Calculated properties

We ran HISS on the (100) surface of SrMg2InSn (I4mm) (11.7 Å slab) (remark: doubtful: it includes the strain energy of another functional's geometry) and found that its surface energy γ is 0.82 J m-2.
When the (110) surface of MgScGa (F-43m) (9.0 Å slab) is calculated with r²SCAN, the CBM depth below vacuum is 3.72 eV.
As measured, Al2Ge2O7 (C2/c) has a volume of 11.39 Å³/atom (diffraction). When Al2Ge2O7 (C2/c) is calculated with GGA-PBEsol, the volume per atom is 11.7 Å^3/atom.
We ran r²SCAN on the (11-20) surface of Pt2AuZn7 (P3m1) (6.4 Å slab) and found that its theoretical band gap is 0.00 eV.
We ran GAM on the (100) surface of HfTiNiSi2 (I-4m2) (9.5 Å slab) and found that its theoretical band gap is 0.00 eV.
When the (11-20) surface of Ta3AsP2 (P-6m2) (6.6 Å slab) is calculated with r2SCAN+SOC, the density of electronic states g(E) within roughly 0.2 eV on either side of the Fermi level is 0.143 states/eV per atom.
We ran r²SCAN on the (110) surface of La3Ag4Sn2Ge2 (C2/m) (19.4 Å film) and found that its theoretical band gap is 0.00 eV.
When the (010) surface of In2AlP3 (Cmc2_1) (10.5 Å slab) is calculated with HSE06, the theoretical E_g (direct) is 2.129 eV.
When a (110) film of TiCo2Si (thickness ~8 Å, Rh replacing the outermost Co atoms) is calculated with HSE06, the theoretical band gap is 0.00 eV.
When a Zn dopant on a Ga site in Zr5Co2Ga (I4/mcm) (1 out of 4) is calculated with GGA-PBEsol, the ΔE_sub is 0.89 eV.
When F substituting for O (next to 1 Cr) in In2CrTeO8 (Cmmm) (1 in 16) is calculated with r²SCAN, the theoretical largest gap near E_F is 0.615 eV and the theoretical gap between the highest occupied and lowest unoccupied levels is 0.266 eV.
We ran GGA-PBEsol on a Cr dopant on a Mo site in TiTa2Mo6 (P-31m) (1 out of 18) and found that its ΔE_sub is 0.53 eV.
When In substituting for Si (site 1 of 3) in Zr2Co12Si7 (P-6) (1 in 14) is calculated with r²SCAN (remark: doubtful: the moment doesn't fit the electron count, so bands are partly filled on this k-mesh), the theoretical gap between the highest occupied and lowest unoccupied levels is 0.000 eV.
When Sb substituting for Si (site 5 of 5) in Sn3Si5C6Ge2 (P1) (1 in 10) is calculated with r²SCAN (remark: doubtful: the cells may differ in a second way, such as a distortion that only some of them made, so their differences needn't come from the stated change), the lattice parameter a is 3.352 Å, the cell parameter along the b axis is 6.541 Å, the c-axis lattice parameter is 11.84 Å, the avg. dopant–NN distance (4 neighbors) is 2.445 Å and the per-atom volume change ΔV/V_0 is 5.355 %.
When a neutral interstitial Ar atom in CaMnGe2O7 (C2) (calculated in a cell of 33 atoms) is calculated with GGA-PBEsol (remark: doubtful: the cell, or its vacuum, may be too small for this result), the theoretical largest gap near E_F is 0.952 eV and the theoretical gap between the highest occupied and lowest unoccupied levels is 0.952 eV.
We ran r²SCAN on a Si dopant on an Al site (next to 3 Sb and 1 Se) in Al5Sb3Se3 (Pmm2) (dopant: Si, 3.33%) and found that its lattice parameter a is 4.183 Å, its cell parameter along the b axis is 12.45 Å, its c-axis lattice parameter is 5.998 Å, its avg. dopant–NN distance (4 neighbors) is 2.558 Å and its per-atom volume change ΔV/V_0 is -0.085 %.
When Hf4FeP (P4/mcc) is calculated with GGA-PBEsol, the density of electronic states g(E) within roughly 0.4 eV on either side of the Fermi level is 0.963 states/eV per atom.
We ran HSE06 on the (110) surface of Y3Ag2In (P4/mmm) (5.1 Å slab) and found that its density of electronic states g(E) within roughly 0.2 eV on either side of the Fermi level is 1.081 states/eV per atom.
We ran LDA+U on a Re dopant on an Y site in yttrium vanadate (I4_1/amd) (1 out of 8) and found that its cell spin magnetic moment is 4 μB and its largest local spin magnetic moment μ_spin is 1.957 μB.
When a neutral vacant N site in dititanium nitride (P-3m1) (N-rich environment, 27 atoms per supercell) is calculated with r²SCAN, the ΔE_f is 4.46 eV.
We ran GGA-PBEsol on a Sb dopant on a Sn site in SnGe5SeTe5 (P1) (1 out of 4) and found that its lattice parameter a is 4.176 Å, its cell parameter along the b axis is 7.232 Å, its c-axis lattice parameter is 11.25 Å, its avg. dopant–NN distance (6 neighbors) is 3.029 Å and its per-atom volume change ΔV/V_0 is -0.428 %.
When Ta3Ag2 (I4/mmm) is calculated with EAM (force field) (remark: doubtful: it relaxed to a cell whose proportions differ from the given one's by over 8%), the minimum optical phonon frequency ω_min at the Γ point (imaginary modes negative) is 85.29 cm^-1.
We ran r²SCAN on the (11-20) surface of GePbC (P-3m1) (5.8 Å slab) and found that its average nearest-neighbour interatomic distance is 1.996 Å, its slab thickness between the outermost nuclei is 4.175 Å and its minimum atomic pair distance r_min is 1.830 Å.
When a Cd dopant on a Ca site in Ba2SrCa (F-43m) (1 out of 8) is calculated with HSE12, the density of electronic states g(E) within roughly 0.4 eV on either side of the Fermi level is 1.101 states/eV per atom.